| formula | symmetry | system | method | remark | result | experimental value |
|---|---|---|---|---|---|---|
| Ba2SrY | Pmmm | - | DFT (PBEsol) | - | ΔHf 0.19 eV/atom | - |
| Ag2CdPbTe4 | I-42m | - | hybrid DFT (HSE06) | - | volume per atom 34.9 Å^3/atom | - |
| C3V2Zr4 | P31m | - | mBEEF | - | computed energy gap 0.00 eV | - |
| Bi2CaCdCs2 | P-4m2 | - | N12 | - | B0 13 GPa | - |
| tungsten | - | uniaxial strain ε = -0.5% along [111] | DFT (r2SCAN) | - | density of electronic states g(E) within roughly 0.2 eV on either side of the Fermi level 0.399 states/eV per atom; average electron speed at the Fermi level 8.567 10⁵ m/s; directionally averaged bare plasma frequency 7.495 eV; Drude plasma frequency for light polarized in the basal plane 7.474 eV; bare c-axis plasma frequency ωp,c 7.538 eV; orientation-averaged ρλ product 8.991 10⁻¹⁶ Ω m² | W (Im-3m): product of resistivity and mean free path 10.1 10⁻¹⁶ Ω m² (film, by Fuchs' model, Fuchs-Sondheimer fit of resistivity against thickness); unstrained W (Im-3m): plasma energy 7 eV (infrared surface-wave interferometry), plasma energy 6.2 eV (295 K, Drude fit) |
| CsYTe2 | P63/mmc | - | AK13 | - | electron band mass 0.79 m₀ | - |
| hcp Co | P63/mmc | +4.5% shear strain between [1-100] and [0001] | DFT (PBEsol) | - | average nearest-neighbor distance 2.391 Å; shortest Co nearest-neighbour distance 2.391 Å; d_max from Co to its first coordination shell 2.497 Å | - |
| Sr3ZnO4 | Cmmm | - | DFT (PBEsol) | - | volume per atom 15.4 Å^3/atom | - |
| cubic Laves phase Co2Zr | - | uniaxial strain ε = +1.6% along [001] | SevenNet-0 (machine-learned potential) | - | strain energy 1.225 meV/atom; axial stress under uniaxial loading (tensile positive) 1.752 GPa | - |
| Mo2Nb2Se5Te3 | P3m1 | - | r2SCAN+rVV10 | - | density of electronic states g(E) within roughly 0.4 eV on either side of the Fermi level 0.265 states/eV per atom; near-EF spin polarization -15.16 %; largest atomic spin magnetic moment 0.555 Bohr magnetons | - |
| MgCdGe2P3As | P1 | +4.5% uniaxial strain along [010] | DFT (PBEsol) | doubtful | relative permittivity εr (electronic contribution, averaged over directions) 12.21; directionally averaged long-wavelength refractive index 3.495 | - |
| Sc4AlGa3 | Cm | at 10 GPa | DFT (PBEsol) | without LO-TO splitting | highest Γ-point phonon frequency 381 1/cm | - |
| Al4As3N | Amm2 | - | WC | - | volume per atom 19.4 Å^3/atom | - |
| BiGeSe3 | P-31m | - | SCAN+rVV10 | - | ΔHf -0.30 eV/atom | - |
| B2CRh2Y | I4/mmm | - | DFT (PBEsol) | - | volume per atom 12.0 Å^3/atom | - |
| Ba2TeO | P4/mmm | - | DFT (r2SCAN) | doubtful: the cell and its end members may not have kept one structure | alloy formation enthalpy from the Fm-3m parent compounds BaO and BaTe 559.7 meV/atom | - |